Calculated properties

Within DFT (LDA), AuPtMnCo2Al5 [Pm] (lattice parameters set to Al5Co2MnPtNi values) is found to have an electronic density of states near the Fermi level (within about 0.2 eV) of 0.589 states/eV per atom, a spin polarization near the Fermi level of -4.07 % and a max. atomic spin moment ms of 0.891 μ_B. MnRuCo2Sn2 [P-3m1] was studied in DFT (LDA), where its electronic density of states near the Fermi level (within about 0.2 eV) equals 0.498 states/eV per atom, its spin polarization near the Fermi level equals 49.94 % and its max. atomic spin moment ms equals 3.256 μ_B. NbTa2Si6 [C222] was studied in BLYP, where its electronic density of states near the Fermi level (within about 0.2 eV) equals 0.367 states/eV per atom. Within DFT-r2SCAN, WTa [P4/mmm] is found to have an electronic density of states near the Fermi level (within about 0.2 eV) of 0.654 states/eV per atom and a mean Fermi speed of 7.232 10⁵ m/s. Within rSCAN, rhombohedral Sb [R-3m] (remark: doubtful) is found to have an electronic density of states near the Fermi level (within about 0.2 eV) of 0.054 states/eV per atom. Within DFT (LDA), AgAu3Pd4 [C2/m] (+3% (100) biaxial strain) is found to have an electronic density of states near the Fermi level (within about 0.2 eV) of 0.628 states/eV per atom. Within DFT-PBE, PdPtSi2 [Pmn21] (-2% (001) biaxial strain) is found to have an electronic density of states near the Fermi level (within about 0.2 eV) of 0.297 states/eV per atom, a strain energy of 8.793 meV per atom and an avg. in-plane stress (+ = tension) of -4.696 GPa. CsCl-type SiRu [Pm-3m] was studied in vdW-DF-cx (remark: doubtful), where its electronic density of states near the Fermi level (within about 0.2 eV) equals 0.114 states/eV per atom. In2PSb [P4/mmm] was studied in DFT (LDA), where its electronic density of states near the Fermi level (within about 0.2 eV) equals 0.558 states/eV per atom and its mean Fermi speed equals 7.840 10⁵ m/s. SnGe9 [Imm2] (+2.25% uniaxial strain along [100], other dimensions held) was studied in DFT-PBEsol, where its electronic density of states near the Fermi level (within about 0.2 eV) equals 0.037 states/eV per atom, its strain energy equals 4.337 meV per atom and its tension-positive uniaxial stress equals 2.598 GPa. β-Ti was studied in MS2, where its electronic density of states near the Fermi level (within about 0.2 eV) equals 2.286 states/eV per atom and its mean Fermi speed equals 2.957 10⁵ m/s. Cu2CeGe2 [I4/mmm] was studied in AM05 (remark: doubtful), where its electronic density of states near the Fermi level (within about 0.2 eV) equals 1.177 states/eV per atom and its spin polarization near the Fermi level equals 62.17 %. Within BLYP, AlFeLa2O6 [I4/m] is found to have an electronic density of states near the Fermi level (within about 0.2 eV) of 0.176 states/eV per atom, a spin polarization near the Fermi level of -4.34 % and a max. atomic spin moment ms of 3.771 μ_B. CuCo [P63/mmc] was studied in DFT-PBE, where its electronic density of states near the Fermi level (within about 0.2 eV) equals 0.985 states/eV per atom, its mean Fermi speed equals 3.224 10⁵ m/s, its spin polarization near the Fermi level equals -65.12 % and its max. atomic spin moment ms equals 1.570 μ_B. FeCd2ClBr5 [P3m1] was studied in rev-vdW-DF2+U, where its electronic density of states near the Fermi level (within about 0.2 eV) equals 0.326 states/eV per atom, its spin polarization near the Fermi level equals -100 % and its max. atomic spin moment ms equals 3.681 μ_B. Ga2Pt4CuRe [R-3m] was studied in WC, where its electronic density of states near the Fermi level (within about 0.2 eV) equals 0.721 states/eV per atom and its spin polarization near the Fermi level equals -0.12 %. Nb2TiCN2 [I4mm] was studied in WC, where its electronic density of states near the Fermi level (within about 0.2 eV) equals 0.406 states/eV per atom. Within AM05, AgHfGe [P-62m] (under an applied pressure of 2 GPa) is found to have an electronic density of states near the Fermi level (within about 0.2 eV) of 0.618 states/eV per atom. Ta [Fm-3m] was studied in DFT-PBEsol, where its electronic density of states near the Fermi level (within about 0.2 eV) equals 1.238 states/eV per atom and its mean Fermi speed equals 5.530 10⁵ m/s. B2 RuV (-2% (001) biaxial strain) was studied in DFT (LDA), where its electronic density of states near the Fermi level (within about 0.2 eV) equals 1.552 states/eV per atom, its mean Fermi speed equals 3.169 10⁵ m/s and its strain energy equals 9.135 meV per atom. Within DFT-PBEsol, kappa-AlFe3C [Pm-3m] (remark: doubtful) is found to have an electronic density of states near the Fermi level (within about 0.2 eV) of 1.146 states/eV per atom, a spin polarization near the Fermi level of -42.69 % and a max. atomic spin moment ms of 0.494 μ_B. Ni [I4/mmm] was studied in AM05, where its electronic density of states near the Fermi level (within about 0.2 eV) equals 1.450 states/eV per atom, its mean Fermi speed equals 3.105 10⁵ m/s, its spin polarization near the Fermi level equals -70.93 % and its max. atomic spin moment ms equals 0.637 μ_B. Measurements on Ni (Fm-3m) find an ordered moment of 0.6 μB (for Ni, reduced to saturation at 0 K). NbTiPb2O6 [P4/mmm] was studied in DFT (LDA), where its electronic density of states near the Fermi level (within about 0.2 eV) equals 0.239 states/eV per atom. Ni4PdPtFe2 [Pmmm] was studied in DFT-r2SCAN, where its electronic density of states near the Fermi level (within about 0.2 eV) equals 0.599 states/eV per atom, its spin polarization near the Fermi level equals -57.16 % and its max. atomic spin moment ms equals 3.282 μ_B. Within DFT (LDA), Nb2ZrN3 [Immm] ((001) in-plane biaxial strain of +2%, no out-of-plane cell relaxation) is found to have an electronic density of states near the Fermi level (within about 0.2 eV) of 0.367 states/eV per atom. Within TPSS, Co3RuSi4 [R3] is found to have an electronic density of states near the Fermi level (within about 0.2 eV) of 0.480 states/eV per atom, a spin polarization near the Fermi level of -60.92 % and a max. atomic spin moment ms of 0.317 μ_B. A 2D sheet of Nb2Se3S was studied in revPBE, where its electronic density of states near the Fermi level (within about 0.2 eV) equals 0.810 states/eV per atom. Ti4V2CN [P-3m1] was studied in DFT-PBEsol, where its electronic density of states near the Fermi level (within about 0.2 eV) equals 1.139 states/eV per atom. Within DFT-PBEsol, AuCdSn2 [P-3m1] (-3% biaxial strain in the (10-10) plane) is found to have an electronic density of states near the Fermi level (within about 0.2 eV) of 0.348 states/eV per atom, a strain energy of 10.36 meV per atom and an avg. in-plane stress (+ = tension) of -2.324 GPa. Within DFT-r2SCAN, AlGaNSb [P-6m2] is found to have an electronic density of states near the Fermi level (within about 0.2 eV) of 0.411 states/eV per atom and a mean Fermi speed of 3.779 10⁵ m/s. Within DFT-PBEsol, Cu5Ag2Mn3 [P4/mmm] (lattice parameters set to Mn3Ag2Zn5 values) is found to have an electronic density of states near the Fermi level (within about 0.2 eV) of 0.622 states/eV per atom, a spin polarization near the Fermi level of -55.73 % and a max. atomic spin moment ms of 3.375 μ_B. WSe3 [Pm-3m] was studied in DFT-PBEsol, where its electronic density of states near the Fermi level (within about 0.2 eV) equals 0.698 states/eV per atom and its mean Fermi speed equals 6.020 10⁵ m/s.